Q: What does PET-OMAD-S (machine-learned potential) give for YScV2O8 [I-4]?
A: The volume is 10.9 A^3/atom.

Q: What does r2SCAN meta-GGA give for Pt2AuMg3 [P4/mmm] (pressure: 3 GPa)?
A: The volume is 15.7 A^3/atom.

Task: estimate the r²SCAN+rVV10 result for In2Ga2S3Se [Cm].
Answer: volume 24.7 A^3/atom

Task: estimate the r2SCAN meta-GGA result for Zn2SSe [Cm].
Answer: volume 21.1 A^3/atom

Task: estimate the HSE06+D3(BJ) result for TiClBr3 [Cc].
Answer: volume 27.5 A^3/atom

Q: What does DFT (PBEsol) give for V2PtGa [P4/mmm]?
A: The volume is 13.7 A^3/atom.

Q: What does DFT (PBEsol) give for RhAg2Ga [P4/mmm]?
A: The volume is 15.2 A^3/atom.

Task: estimate the DFT (PBEsol) result for B2 LuZn.
Answer: volume 20.3 A^3/atom
In the lab, LuZn (Pm-3m) shows a volume of 21.27 Å³/atom (diffraction).

Task: estimate the PET-OMAD-S (machine-learned potential) result for Hf6O [P-31m].
Answer: volume 19.0 A^3/atom

Task: estimate the r2SCAN meta-GGA result for AuRhS2 [R-3m].
Answer: volume 19.0 A^3/atom

Task: estimate the HSE06 hybrid DFT result for Pb4CdS3Se2 [I4mm].
Answer: volume 26.7 A^3/atom

Task: estimate the HISS+SOC result for Cu2CdGeTeSSe2 [Cm].
Answer: volume 23.5 A^3/atom

Task: estimate the DFT (PBEsol) result for SrAg2Te2 [P-3m1].
Answer: volume 28.0 A^3/atom

Q: What does SG4 give for Rb3CuI2 [Immm] (ε_biax = +1% in the (001) plane)?
A: The volume is 48.6 A^3/atom.

Q: What does HSE06 hybrid DFT give for Zr3Ga [P63/mmc]?
A: The volume is 20.7 A^3/atom.

Task: estimate the DFT (PBEsol) result for Pb2CdS2Se [Cm] (ε_biax = +2% in the (001) plane).
Answer: volume 26.1 A^3/atom

Q: What does r²SCAN+SOC give for Nb3Ru4Mo [P4/mmm]?
A: The volume is 15.6 A^3/atom.

Task: estimate the r2SCAN meta-GGA result for YSn [Cmcm].
Answer: volume 27.5 A^3/atom

Q: What does r2SCAN meta-GGA give for K2VBr3F [Immm] (remark: not the ground state)?
A: The volume is 26.7 A^3/atom.

Task: estimate the r2SCAN meta-GGA result for A15 Ti3Pt (ε_biax = -2% in the (111) plane).
Answer: volume 15.5 A^3/atom
Experiment gives unstrained Ti3Pt (Pm-3n) a volume of 15.91 Å³/atom (diffraction).

Q: What does HSE06 hybrid DFT give for MgHg2Se2Te [Imm2]?
A: The volume is 30.5 A^3/atom.

Task: estimate the MACE-MPA-0 (machine-learned potential) result for Rb3AlGa2Bi3H3 [R3].
Answer: volume 28.5 A^3/atom

Q: What does SevenNet-0 (machine-learned potential) give for NiAsSe [Pmn21]?
A: The volume is 17.4 A^3/atom.
Measurements on NiAsSe (P213) find a volume of 16.66 Å³/atom (diffraction).

Q: What does HSE06 hybrid DFT give for In2AlGaP2Sb2 [Pm]?
A: The volume is 27.1 A^3/atom.